Q: What does AM05 give for marcasite-type RuSb2?
A: The longitudinal sound velocity is 5.18 km s⁻¹, the shear sound velocity is 3.05 km s⁻¹ and the Debye temperature is 361 K.
When it is measured, the Debye temperature is 359 K (single crystal, calorimetric, specific heat).

Q: What does optB86b-vdW give for MnGa4 (Im-3m)?
A: The longitudinal sound velocity is 5.30 km s⁻¹, the shear sound velocity is 3.21 km s⁻¹ and the Debye temperature is 408 K.
When it is measured, the Debye temperature is 389 K (cubic PtHg4 type, calorimetric, relaxation calorimetry).

Q: What does DFT-LDA give for spinel Cr2FeS4?
A: The longitudinal sound velocity is 5.67 km s⁻¹, the shear sound velocity is 3.01 km s⁻¹ and the Debye temperature is 403 K.
As measured, Cr2FeS4 (Fd-3m) has a Debye temperature of 250 K (cubic spinel, Moessbauer Debye temperature, Moessbauer spectroscopy).

Task: estimate the MS2 result for AlV2C MAX phase (P63/mmc, no. 194).
Answer: longitudinal sound velocity 8.61 km s⁻¹, shear sound velocity 5.25 km s⁻¹ and Debye temperature 758 K
Experimentally, it has a longitudinal speed of sound of 7.989 km/s (polycrystal, ultrasonic speeds of sound), a transverse speed of sound of 4913 m/s (211 MAX phase) and a Debye temperature of 658 K (211 MAX phase, calorimetric).

Q: What does DFT-LDA give for Ni12LaB6 (Cmc21, no. 36)?
A: The longitudinal sound velocity is 6.72 km s⁻¹, the shear sound velocity is 3.61 km s⁻¹ and the Debye temperature is 561 K.

Task: estimate the DFT (PBEsol) result for chalcopyrite CdSnAs2 (I-42d).
Answer: longitudinal sound velocity 3.92 km s⁻¹, shear sound velocity 2.07 km s⁻¹ and Debye temperature 225 K
As measured, CdSnAs2 (I-42d) has a transverse speed of sound of 2.06 km/s and a Debye temperature of 223 K (from elastic constants).

Q: What does vdW-DF2 give for Ni3MgC (Pm-3m, no. 221)?
A: The longitudinal sound velocity is 5.70 km s⁻¹, the shear sound velocity is 2.47 km s⁻¹ and the Debye temperature is 351 K.
Experimentally, it has a Debye temperature of 287 K (cubic antiperovskite, ceramic, calorimetric, specific heat at 8 T).

Task: estimate the optB86b-vdW result for haydeeite (Cu3MgO6H6Cl2).
Answer: longitudinal sound velocity 5.00 km s⁻¹, shear sound velocity 2.83 km s⁻¹ and Debye temperature 420 K

Q: What does optB88-vdW give for ZB GaAs?
A: The longitudinal sound velocity is 4.75 km s⁻¹, the shear sound velocity is 2.81 km s⁻¹ and the Debye temperature is 321 K.
In experiments on GaAs (F-43m), the longitudinal speed of sound is 5.2 km/s (cubic), the transverse speed of sound is 3.35 km/s (single crystal, 300 K, piezoelectrically active shear mode) and the Debye temperature is 344 K (zincblende, 300 K).

Task: estimate the revPBE+D3 result for In2EuAs2 (P63/mmc, no. 194).
Answer: longitudinal sound velocity 3.61 km s⁻¹, shear sound velocity 2.02 km s⁻¹ and Debye temperature 223 K

Q: What does vdW-DF-cx give for rock-salt HfN (Fm-3m, no. 225)?
A: The longitudinal sound velocity is 6.05 km s⁻¹, the shear sound velocity is 3.43 km s⁻¹ and the Debye temperature is 495 K.
Measurements on it find a Debye temperature of 421 K (B1, calorimetric, computed per mole of metal atoms only, low-temperature specific heat).

Q: What does DFT (PBE) give for iron pyrite (FeS2)?
A: The longitudinal sound velocity is 8.19 km s⁻¹, the shear sound velocity is 5.20 km s⁻¹ and the Debye temperature is 717 K.
Experimentally, it has a longitudinal speed of sound of 8000 m/s (pyrite, average for the mineral), a transverse speed of sound of 5.006 km/s (295 K, Voigt-Reuss-Hill average of measured elastic constants) and a Debye temperature of 645 K (calorimetric, from T^3 region of heat capacity).

Q: What does BEEF-vdW give for B2 RhGd?
A: The longitudinal sound velocity is 3.70 km s⁻¹, the shear sound velocity is 1.74 km s⁻¹ and the Debye temperature is 210 K.
Experimentally, it has a Debye temperature of 198 K (CsCl type, polycrystal, calorimetric, heat pulse calorimetry).

Task: estimate the LAK result for Sr (Fm-3m, no. 225).
Answer: longitudinal sound velocity 2.70 km s⁻¹, shear sound velocity 1.36 km s⁻¹ and Debye temperature 114 K
Experimentally, Sr (Fm-3m) has a longitudinal speed of sound of 2780 m/s (α (Cu type, fcc)), a transverse speed of sound of 1520 m/s and a Debye temperature of 147 K (compiled low-temperature limit).

Task: estimate the PBE+D3 result for yttrium gallium garnet (Ga5Y3O12).
Answer: longitudinal sound velocity 6.89 km s⁻¹, shear sound velocity 3.79 km s⁻¹ and Debye temperature 554 K
When Ga5Y3O12 (Ia-3d) is measured, the Debye temperature is 584.5 K (garnet).

Task: estimate the OFR2 result for cubic AlSb.
Answer: longitudinal sound velocity 4.79 km s⁻¹, shear sound velocity 2.69 km s⁻¹ and Debye temperature 288 K
In the lab, it shows a longitudinal speed of sound of 4.85 km/s (298 K), a transverse speed of sound of 2.84 km/s and a Debye temperature of 292 K.

Q: What does optB86b-vdW give for rutile MnF2 (P42/mnm)?
A: The longitudinal sound velocity is 5.69 km s⁻¹, the shear sound velocity is 2.61 km s⁻¹ and the Debye temperature is 360 K.
As measured, MnF2 (P42/mnm) has a longitudinal speed of sound of 5.779 km/s (rutile, 300 K, Hill average of single-crystal constants, pulse ultrasonic), a transverse speed of sound of 2.802 km/s (rutile, 298 K, isotropic Hill average from single-crystal elastic constants, ultrasonic pulse) and a Debye temperature of 397.5 K (rutile, 298 K, from elastic constants, from Hill average sound velocities at room temperature, ultrasonic pulse).

Q: What does optB88-vdW give for LiAlO2 (P41212)?
A: The longitudinal sound velocity is 8.03 km s⁻¹, the shear sound velocity is 4.49 km s⁻¹ and the Debye temperature is 675 K.
Experiment gives LiAlO2 (phase not stated) a Debye temperature of 676 K (calorimetric, low-temperature heat capacity).

Q: What does DFT (PBEsol) give for CuBiOSe (P4/nmm, no. 129)?
A: The longitudinal sound velocity is 3.88 km s⁻¹, the shear sound velocity is 2.00 km s⁻¹ and the Debye temperature is 258 K.
When it is measured, the longitudinal speed of sound is 3290 m/s (298 K), the transverse speed of sound is 1900 m/s, or 1.9 km/s and the Debye temperature is 243 K (from elastic constants).

Task: estimate the DFT (PBEsol) result for marshite (CuI).
Answer: longitudinal sound velocity 3.44 km s⁻¹, shear sound velocity 1.67 km s⁻¹ and Debye temperature 185 K
Experiment gives it a longitudinal speed of sound of 2.797 km/s (zincblende, single crystal, 300 K, Hill average of single-crystal constants, ultrasonic pulse) and a Debye temperature of 181 K (zincblende).

Task: estimate the optB88-vdW result for B2 FeTi.
Answer: longitudinal sound velocity 6.94 km s⁻¹, shear sound velocity 3.76 km s⁻¹ and Debye temperature 530 K
When FeTi (Pm-3m) is measured, the Debye temperature is 529 K (CsCl type, Mossbauer lattice temperature from 78-295 K slope, bare Fe atom mass assumed, 57Fe Mossbauer recoil-free fraction).

Task: estimate the RPBE result for cubic CoSe2 (Pa-3).
Answer: longitudinal sound velocity 4.79 km s⁻¹, shear sound velocity 2.83 km s⁻¹ and Debye temperature 361 K
Experiment gives CoSe2 (Pa-3) a Debye temperature of 345 K (calorimetric, low-temperature specific heat).

Task: estimate the RPBE result for α-Sm.
Answer: longitudinal sound velocity 2.98 km s⁻¹, shear sound velocity 1.76 km s⁻¹ and Debye temperature 176 K
Measurements on it find a longitudinal speed of sound of 2.875 km/s (293 K), a transverse speed of sound of 1.64 km/s and a Debye temperature of 147 K (calorimetric).

Q: What does DFT-LDA give for C40 VSi2 (P6422)?
A: The longitudinal sound velocity is 9.18 km s⁻¹, the shear sound velocity is 5.75 km s⁻¹ and the Debye temperature is 819 K.
Measurements on VSi2 (P6422) find a longitudinal speed of sound of 8.76 km/s (by ultrasonic measurement), a transverse speed of sound of 5.535 km/s (ultrasonic) and a Debye temperature of 660 K (calorimetric, low-temperature specific heat).